Calculated properties

GGA-PBE gives Ga3PAs2 in P63mc (+1.6% biaxial strain in the (10-10) plane) an energy relative to the unstrained cell of 5.263 meV/atom and a mean in-plane stress, positive in tension of 2.242 GPa.

GGA-PBE predicts that PtNiSi in P6_3/mmc (at 10 GPa) has a density of states at the Fermi level of 0.566 states/eV per atom.

GGA-PBE gives Mg4GeSiO8 in C2/m a mean electron mass of 0.35 m_e.

GGA-PBE gives InGaO3 in R-3 (+2% biaxial strain in the (0001) plane, other dimensions held) a lowest optical phonon at the zone centre (negative if imaginary) of 116.1 cm⁻¹.

GFN1-xTB (tight binding) predicts that In5GaN6 in P3m1 (-1.5% biaxial strain in the (0001) plane) has a volume of 16.2 Å³/atom.

DFT-LDA predicts that GaAl2Sb3 in I-4m2 has an elastic constant C33 of 87.08 GPa and an elastic constant C44 of 41.32 GPa.

r²SCAN gives Al3AsSb2 in I-4m2 a hole mass (harmonic mean over directions) of 0.213 m_e.

PET-OMAD-S (machine-learned potential) predicts that Ca2TiSiO6 in P4/mmm (P4/mmm order with 67% unlike pairs) has an energy relative to the Fm-3m order of 27.11 meV/atom.

GGA-PBEsol gives CsCl-type RhMg a volume of 14.7 Å³/atom. Experimentally, it has a volume of 14.88 Å³/atom (diffraction).

SevenNet-l3i5 (machine-learned potential) gives pyrite-type HAlO2 (+1.6% uniaxial strain along [001]) a volume of 6.9 Å³/atom. As measured, unstrained HAlO2 (Pnma) has a volume of 7.38 Å³/atom (diffraction).

GGA-PBEsol predicts that Ag in Fm-3m has a transverse speed of sound in a polycrystal of 1.831 km/s and an elastic Debye temperature of 240.5 K. In the lab, it shows a transverse speed of sound of 1610 m/s (298 K) and a Debye temperature of 210 K (fcc, at T near the Debye temperature, x-ray diffraction).

SevenNet-0 (machine-learned potential) gives CsLuC2O6 in C2/c a volume of 16.0 Å³/atom.

HSE06@PBE gives Mg2SSe in P4/mmm (+1.5% uniaxial strain along [110]) a calculated smallest direct gap of 3.154 eV.

GGA-PBE gives MnFeCo2Pt2Ni2 in P4/mmm a lattice constant a of 3.776 Å, a lattice constant c of 14.12 Å, a density of 12.14 g/cm³ and a mean distance to the nearest neighbour of 2.523 Å.

rVV10 gives Mo2SSe3 in P-3m1 (+1.5% biaxial strain in the (0001) plane) a hole mass (harmonic mean over directions) of 0.853 m_e, an energy relative to the unstrained cell of 5.606 meV/atom and a mean in-plane stress, positive in tension of 2.980 GPa.

GGA-PBEsol gives CuZr in Cm a shortest distance from Cu to another atom of 2.515 Å.

PET-OMAD-S (machine-learned potential) predicts that rock-salt VC in Fm-3m has a shear modulus (Hill average) of 176.8 GPa, a Young's modulus (Hill average) of 439.0 GPa, an elastic constant C11 of 585.8 GPa, an elastic constant C12 of 132.1 GPa, an elastic constant C44 of 149.5 GPa and a Poisson's ratio (Hill average) of 0.242. When it is measured, the shear modulus is 159 GPa, the Young's modulus is 422 GPa and the Poisson's ratio is 0.22 (298 K).

GGA-PBE gives Ba3SrO4 in Pm-3m (+1.5% shear strain between [110] and [001]) a calculated band gap of 2.19 eV.

GW (G0W0 from PBE) gives LuAgZnP2 in P3m1 (+2% uniaxial strain along [0001]) (remark: doubtful) a calculated smallest direct gap of 1.056 eV.

HSE03 predicts that InAlN2 in Pmn2_1 (at 3 GPa) has a calculated band gap of 1.92 eV. Measurements on Al0.5In0.5N (alloy, wurtzite, P63mc) find an optical gap of 2.56 eV (film, sputtered on sapphire, degenerate n-type 10^20-10^21 cm-3, Burstein-Moss shifted).

GGA-PBEsol predicts that CaYSbS in P4/mmm has a volume of 26.0 Å³/atom.

r²SCAN predicts that Hg4SSe3 in P3m1 (+2.4% biaxial strain in the (0001) plane) has an energy relative to the unstrained cell of 8.326 meV/atom and a mean in-plane stress, positive in tension of 1.920 GPa.

DFT-LDA gives HfVSe4 in P2/m (on the lattice of HfTaSe4) a density of states within about 0.2 eV of the Fermi level of 0.563 states/eV per atom, a spin polarisation near the Fermi level of 62.70 % and a largest spin moment on one atom of 1.003 μB.

GGA-PBEsol predicts that AgCuIn in I4mm has a volume of 16.5 Å³/atom.